DFT results

## L12 TaRh3 in Pm-3m, Re substituting for Ta, 1 in 8
GGA-PBEsol results
D(E) averaged from about 0.4 eV below to about 0.4 eV above EF: 0.608 states/eV per atom

## Sb4AsTe7 in P-3m1, chlorine atom occupying a tellurium lattice site (ClTe) (site 4 of 4), x_Cl = 14.3%
HSE06+D3(BJ) results
D(E) averaged from about 0.4 eV below to about 0.4 eV above EF: 0.298 states/eV per atom

## In3GaP2Sb2 in R3m, neutral antisite indium on the gallium sublattice (InGa), vs. pure elements, 32 atoms/cell
GGA-PBEsol results
defect formation enthalpy ΔHf: 0.34 eV

## Pd2S3 in Pmmn
HSE06+D3 results
calculated smallest direct gap: 1.317 eV

## YRhCd4 in F-43m
PET-OMat-S (machine-learned potential) results
K0: 82 GPa

## Mg3TaPd4 in P4/mmm, vanadium atom occupying a tantalum lattice site, sublattice concentration 1/4
GGA-PBEsol results
D(E) averaged from about 0.4 eV below to about 0.4 eV above EF: 0.450 states/eV per atom
spin polarization near the Fermi level: 0.42 %
total spin moment ms of the cell: 0.818 μB
maximum spin magnetic moment on a single atom: 0.757 μB

## In2Ga2Al3N7 in Cm, magnesium atom occupying an aluminum lattice site (MgAl) (site 3 of 3), sublattice concentration 1/6
rev-vdW-DF2 results
remark: doubtful: it includes the strain energy of another functional's geometry
energy of substitution: 2.85 eV

## ScHf3Al8 in P3m1, neutral interstitial nitrogen atom (N(i)), vs. pure elements, 36 atoms/cell
SCAN results
remark: doubtful: it includes the strain energy of another functional's geometry
defect formation enthalpy ΔHf: -1.24 eV

## Ga2AlAs3 in R3
r2SCAN+rVV10 results
calculated largest eigenvalue gap in the neighborhood of the Fermi level: 1.134 eV
calculated electronic gap between occupied and empty levels: 1.134 eV

## Pt2AuZn3(110) slab in P4/mmm, thickness t = 6.0 Å
GGA-PBEsol results
calculated bandgap: 0.00 eV

## Ac2MnNiO6 in C2/m, Ge substituting for Mn, 1 in 4
vdW-DF2 results
calculated largest eigenvalue gap in the neighborhood of the Fermi level: 0.541 eV
calculated electronic gap between occupied and empty levels: 0.541 eV

## melilite-type Ba2CoSi2O7, nickel atom occupying a cobalt lattice site (NiCo), sublattice concentration 1/4
r²SCAN results
total spin moment ms of the cell: 11 μB
maximum spin magnetic moment on a single atom: 2.574 μB

## ThFe2Si2(100) slab in I4/mmm, thickness t = 6.0 Å
MACE-MPA-0 (machine-learned potential) results
surface formation energy: 1.87 J/m²

## rock-salt CdO
r²SCAN results
V/N: 13.2 Å^3/atom
experiment: volume = 12.94 Å³/atom (diffraction)

## Co2AlGe2, (0001)-oriented slab, slab thickness of about 9 Å, surface indexed in the ordered cell
HSE results
calculated bandgap: 0.00 eV

## La5Ru2Zn in Fmmm
GGA-PBEsol results
lattice parameter along the a axis: 11.07 angstrom
lattice parameter b: 11.09 angstrom
cell length c: 13.69 angstrom

## CoPd2Al3 in P4/mmm, (101) surface, 11.1 Å film
TM results
D(E) averaged from about 0.2 eV below to about 0.2 eV above EF: 0.470 states/eV per atom
spin polarization near the Fermi level: 7.75 %
maximum spin magnetic moment on a single atom: 0.502 μB

## Ti4CuAl3(11-20) slab in R3m, thickness t = 5.7 Å
optB88-vdW results
calculated bandgap: 0.00 eV

## Ti2TaRh3(110) slab in P4/mmm, thickness t = 4.1 Å
MACE-MPA-0 (machine-learned potential) results
surface formation energy: 2.08 J/m²

## CoNiSn4(11-20) slab in R-3m, thickness t = 4.3 Å
HSE results
remark: doubtful: it includes the strain energy of another functional's geometry
surface formation energy: 0.91 J/m²

## Cr2GaC MAX phase, boron atom occupying a carbon lattice site (BC), x_B = 12.5%
GGA-PBEsol results
D(E) averaged from about 0.4 eV below to about 0.4 eV above EF: 0.879 states/eV per atom

## Sc4FeRh3 in I4/mmm, (100) surface, 4.5 Å film
GGA-PBEsol results
magnetic moment: 0.23 Bohr magnetons per atom

## ScZn2Ga2 in I4/mmm, (100) surface, 3.9 Å film
r2SCAN+rVV10 results
D(E) averaged from about 0.2 eV below to about 0.2 eV above EF: 0.479 states/eV per atom

## Rb2OsF2Cl4 in C2/m, neutral rubidium interstitial (Rb(i)), 36-atom supercell
r²SCAN results
maximum host-atom displacement Δr_max: 2.069 angstrom

## Sn2In3AuS8 in R3m, neutral S vacancy (next to 3 In and 1 Sn), 28-atom cell, from the pure elements
r2SCAN+D3(BJ) results
defect formation enthalpy ΔHf: 1.73 eV

## Hf2CuSi4 in Cmcm, (001) surface, 3.6 Å film
BEEF-vdW results
remark: doubtful: it includes the strain energy of another functional's geometry
surface formation energy: 1.79 J/m²

## ZrRhNiIn in F-43m, neutral rhodium vacancy (VRh), 32-atom supercell
LDA results
D(E) averaged from about 0.4 eV below to about 0.4 eV above EF: 0.763 states/eV per atom

## GeSi7 in P-4m2
GGA-PBEsol results
calculated largest eigenvalue gap in the neighborhood of the Fermi level: 0.373 eV
calculated electronic gap between occupied and empty levels: 0.373 eV

## In6TeS2Se3 in Cm
rVV10 results
remark: doubtful: the gap is so narrow that the bands may be crossed or inverted
calculated smallest direct gap: 0.049 eV

## Cd6TeSe5 in P1
BEEF-vdW results
remark: doubtful: it includes the strain energy of another functional's geometry
formation energy per atom: -0.45 eV atom⁻¹

## CaIn2As2O7 in R32, bismuth atom occupying an arsenic lattice site (BiAs), sublattice concentration 1/6
LDA results
calculated largest eigenvalue gap in the neighborhood of the Fermi level: 2.578 eV
calculated electronic gap between occupied and empty levels: 2.578 eV

## Hf2In4Ga in P4/mbm, neutral gallium interstitial (Ga(i)), 28-atom supercell
GGA-PBEsol results
remark: doubtful
real refractive index (589 nm): 3.814